hexagonal yttrium hydroxide; HSE06; electronic permittivity: 3.00; refractive index: 1.73; birefringence: 0.049; reflectance below the gap: 0.072; electronic polarisability: 5.76 Å³ per formula unit
monoclinic SrYScTe4 in P2/m; r2SCAN and r2SCAN+rVV10; electronic permittivity: 7.85; ionic permittivity: 7.95; refractive index: 2.80; birefringence: 0.500; reflectance below the gap: 0.224; electronic polarisability: 39.7 Å³ per formula unit
orthorhombic AgAlO2 (silver aluminate) in Pna21; r2SCAN; electronic permittivity: 3.85; ionic permittivity: 4.99; refractive index: 1.96; birefringence: 0.016; reflectance below the gap: 0.106; electronic polarisability: 5.93 Å³ per formula unit
monoclinic InRuO4 in P2/c; r2SCAN and HSE06; electronic permittivity: 6.63; ionic permittivity: 12.4; refractive index: 2.58; birefringence: 0.263; reflectance below the gap: 0.194; electronic polarisability: 10.9 Å³ per formula unit
triclinic CsSbO(OH)4 in P-1; HSE06; electronic permittivity: 2.58; refractive index: 1.61; birefringence: 0.034; reflectance below the gap: 0.054; electronic polarisability: 11.4 Å³ per formula unit
trigonal CaZn2F6 in P-31m; r2SCAN; electronic permittivity: 2.23; ionic permittivity: 4.88; refractive index: 1.49; birefringence: 0.031; reflectance below the gap: 0.039; electronic polarisability: 8.07 Å³ per formula unit
Cs2CoO3 in Cmce; HSE06; electronic permittivity: 3.66; refractive index: 1.91; birefringence: 0.157; reflectance below the gap: 0.098; electronic polarisability: 14.6 Å³ per formula unit
cubic HfFeIrGa in F-43m; HSE06; electronic permittivity: 25.9; refractive index: 5.09; birefringence: 0.000; reflectance below the gap: 0.451; electronic polarisability: 12.5 Å³ per formula unit
MgHfV2O6 in P1; HSE06; electronic permittivity: 4.44; refractive index: 2.11; birefringence: 0.067; reflectance below the gap: 0.127; electronic polarisability: 13.7 Å³ per formula unit
tetragonal LiOH (lithium hydroxide) in P4/nmm; HSE06; electronic permittivity: 2.16; refractive index: 1.47; birefringence: 0.020; reflectance below the gap: 0.036; electronic polarisability: 1.70 Å³ per formula unit; vs experiment: refractive index = 1.464 (at 589 nm)
monoclinic Sc4N2Se3 in C2/m; r2SCAN; electronic permittivity: 7.61; ionic permittivity: 11.4; refractive index: 2.76; birefringence: 0.145; reflectance below the gap: 0.219; electronic polarisability: 28.2 Å³ per formula unit
β-silver bismuth selenide; r2SCAN; electronic permittivity: 18.7; ionic permittivity: 64.9; refractive index: 4.32; birefringence: 0.494; reflectance below the gap: 0.389; electronic polarisability: 20.3 Å³ per formula unit
tetragonal MgHgSi2P4 in I-4; HSE06; electronic permittivity: 9.12; refractive index: 3.02; birefringence: 0.067; reflectance below the gap: 0.252; electronic polarisability: 29.3 Å³ per formula unit
orthorhombic SrV2O6 (strontium metavanadate) in Pnma; HSE06; electronic permittivity: 4.00; refractive index: 2.00; birefringence: 0.158; reflectance below the gap: 0.111; electronic polarisability: 13.4 Å³ per formula unit
monoclinic BaSn(AsO4)2 in C2/m; r2SCAN; electronic permittivity: 3.05; ionic permittivity: 9.34; refractive index: 1.75; birefringence: 0.034; reflectance below the gap: 0.074; electronic polarisability: 17.7 Å³ per formula unit
tetragonal Cu2BeGeS4 in I-42m; r2SCAN; electronic permittivity: 7.87; ionic permittivity: 2.11; refractive index: 2.81; birefringence: 0.157; reflectance below the gap: 0.225; electronic polarisability: 22.8 Å³ per formula unit